Calculated properties

According to DFT-HSE06, hexagonal Rh$_3$GaGe$_2$ (space group P6/mmm) has a theoretical band gap of 0.00 eV. At the DFT-HSE06 level, CoPd4Ni2Ag (space group P4mm) (on the lattice of CoPd4Ni2Cu) shows a net moment of 0.71 μB per atom. At the r2SCAN+D3(BJ) level, CH6N3O4Re (space group P-1) (at 6 GPa) shows a median energy of the optical transitions of 8.100 eV. At the DFT-PBEsol level, chalcopyrite CdSiAs2 (space group I-42d) (at 1 GPa) shows a theoretical smallest direct gap of 0.684 eV. Measurements on CdSiAs2 (I-42d) at ambient pressure find a band gap of 1.6 eV. At the DFT-HSE06 level, pavonite (AgBi$_3$S$_5$) shows a theoretical band gap of 1.12 eV. In experiments on AgBi3S5 (C2/m), the band gap is 0.6 eV (polycrystal, 295 K, diffuse reflectance absorption edge). According to DFT-HSE06, tetragonal YRuPO (space group P4/nmm) (ε$_{biax}$ = -1% in the (001) plane) has a theoretical band gap of 0.00 eV. At the DFT (LDA) level, rhombohedral AlGa (space group R$\bar{3}$m) (ε$_{biax}$ = -1% in the (0001) plane) (remark: doubtful: the k-mesh, or the interpolation on it, may be too coarse) shows a volume of 16.2 Å³ per atom. At the DFT-r2SCAN level, KAgCl3 (space group R-3c) (started as R3c) shows a density of states within about 0.2 eV of the Fermi level of 0.267 states/eV per atom and an energy relative to the R-3c structure of 0.00 meV/atom.